DFT results

DFT (PBEsol) predicts that TiMoGe (P4/nmm) has a volume per atom of 15.1 Å³/atom. PET-MAD-S 1.6+D3(BJ) (machine-learned potential) gives orthorhombic PbCd4Se5 (Imm2) a volume per atom of 30.3 Å³/atom. DFT-LDA gives tetragonal Sc4Ru3In (P4/mmm) a volume per atom of 16.7 Å³/atom. Stillinger-Weber (force field) gives cadmoselite (CdSe) a volume per atom of 27.7 Å³/atom. Experimentally, CdSe (P63mc) has a volume of 28.05 Å³/atom (diffraction). PET-OMat-S (machine-learned potential) gives orthorhombic AlBN2 (Pmn2_1) (P = 12 GPa) a volume per atom of 7.8 Å³/atom. HSE06 hybrid DFT predicts that cubic BaSrSi (F-43m) has a volume per atom of 40.0 Å³/atom. HSE06 hybrid DFT predicts that hexagonal YZr3 (P-6m2) has a volume per atom of 25.4 Å³/atom. DFT-LDA predicts that tetragonal SrCaF4 (P4/mmm) has a volume per atom of 13.8 Å³/atom.